Calculated properties

## AuAlS2 (space group I-42d)
GGA-PBEsol results
conduction-band effective mass: 0.14 m₀

## trigonal ordered Ti1.5Zr0.5CAs (space group P3m1), in the unit cell of Ti3TaC2As2
GGA-PBEsol results
remark: doubtful: the average over energy may be far from the value at the Fermi level itself, and can even change the other way
density of states within about 0.2 eV of the Fermi energy: 0.595 states/eV per atom

## rhombohedral CdF6Si (space group R-3)
DFT-LDA results
hole effective mass (harmonic mean over directions): 2.609 m₀

## trigonal ordered Cd0.25Zn0.75S0.75Te0.25 (space group P3m1), uniaxially strained by +1.5% along [1-100]
GGA-PBEsol results
atomic volume: 22.8 A^3/atom

## Zr6AlGa2N3 (space group C2/m)
r²SCAN results
atomic volume: 16.2 A^3/atom

## tetragonal CuHf2P3 (space group P-4m2)
GGA-PBEsol results
elastic stiffness coefficient c33: 225.4 GPa
elastic stiffness coefficient c44: 27.11 GPa
Hill-averaged Poisson ratio: 0.331
polycrystalline longitudinal sound velocity: 4.944 km s⁻¹
isotropic aggregate VS: 2.484 km s⁻¹
elastic Debye temperature θD: 329.6 K

## tetragonal CeFeGe3 (space group I4mm), uniaxially strained by -2% along [001]
HSE results
atomic volume: 17.4 A^3/atom

## rhombohedral NiSnTe2 (space group R-3m)
r²SCAN results
atomic volume: 24.0 A^3/atom

## cubic AsBaRb (space group F-43m)
GGA-PBEsol results
E_form: -0.70 eV per atom

## monoclinic KS2Sb (space group C2/c), uniaxially strained by -1.5% along [010]
r²SCAN results
lattice parameter along the a axis: 8.922 angstrom
b-axis lattice constant: 9.063 angstrom
lattice parameter c: 6.913 angstrom
crystallographic density Dx: 3.155 g cm⁻³
mean NN distance: 2.633 angstrom
smallest first-neighbour distance of sulfur: 2.439 angstrom
experiment: KS2Sb (C2/c): a = 8.75, b = 8.98, c = 6.84 Å (on the paper's own axes); unstrained KS2Sb (monoclinic, C2/c): density 3.26 g/cm³ (X-ray density)

## orthorhombic ordered Zr0.5Ti0.5B2 (space group Immm)
PET-MAD-S 1.6 (machine-learned potential) results
E_form: -1.05 eV per atom

## Ta2NbRe (space group Fm-3m)
r²SCAN results
E_form: -0.28 eV per atom